When NaNb2O4(AsO4) (P21/c) is calculated with DFT (r2SCAN), the atomic volume is 13 Å3/atom. We ran r2SCAN+rVV10 on Cs2TaNiS4 (Fddd) and found that its atomic volume is 30 Å3/atom. We ran r2SCAN+rVV10 on Na3Sc3TeSe8 (#166) and found that its atomic volume is 24 Å3/atom. When strontium manganese nitride (Sr3Mn2N4) (#52) is calculated with DFT (r2SCAN), the atomic volume is 16 Å3/atom. When magnesium palladium platinum arsenide (MgPdPt4As) (#123) is calculated with DFT (r2SCAN), the atomic volume is 16 Å3/atom. When magnesium hafnium vanadium oxide (Mg2HfVO6) (#1) is calculated with r2SCAN+U, the atomic volume is 11 Å3/atom. When Zr2V3Ir intermetallic (#166) is calculated with DFT (r2SCAN), the atomic volume is 17 Å3/atom. When AsTe2 (#164) is calculated with r2SCAN+rVV10, the atomic volume is 28 Å3/atom. When TlSiF5 (Imm2) is calculated with DFT (r2SCAN), the atomic volume is 18 Å3/atom. When potassium chromium titanium sulfide (K2Cr2TiS6) (#12) is calculated with DFT (r2SCAN), the atomic volume is 22 Å3/atom. When BAsSe4 (#82) is calculated with r2SCAN+rVV10, the atomic volume is 24 Å3/atom. When Y2Ir2Sn intermetallic (#15) is calculated with DFT (r2SCAN), the atomic volume is 22 Å3/atom. When Rh2SiAs (#31) is calculated with DFT (r2SCAN), the atomic volume is 15 Å3/atom. We ran DFT (r2SCAN) on NaLiGe2F6 (#15) and found that its atomic volume is 16 Å3/atom. When SrPtZn6 intermetallic (#123) is calculated with DFT (r2SCAN), the atomic volume is 19 Å3/atom. Measurements on Tl2Te (C2/c) find a volume of 32.68 Å³/atom (293 K, diffraction). We ran r2SCAN+rVV10 on thallium telluride (Tl2Te) (#15) and found that its atomic volume is 33 Å3/atom. When strontium iridium silicide (Sr3Ir3Si2) (#62) is calculated with DFT (r2SCAN), the atomic volume is 22 Å3/atom. We ran DFT (r2SCAN) on Th2BeSiC (#11) and found that its atomic volume is 20 Å3/atom. When platinum silver antimonide (PtAgSb) (#216) is calculated with DFT (r2SCAN), the atomic volume is 21 Å3/atom. When ScHfV2O6 (P1) is calculated with r2SCAN+U, the atomic volume is 11 Å3/atom. We ran r2SCAN+U on copper magnesium manganese oxide (CuMgMn3O8) (#8) and found that its atomic volume is 11 Å3/atom. We ran r2SCAN+U on Cr2(PO4)3 (R-3) and found that its atomic volume is 12 Å3/atom. We ran DFT (r2SCAN) on lanthanum gold silicide (LaAuSi2) (#63) and found that its atomic volume is 20 Å3/atom. We ran DFT (r2SCAN) on barium palladium arsenide (BaPd8As4) (#87) and found that its atomic volume is 19 Å3/atom.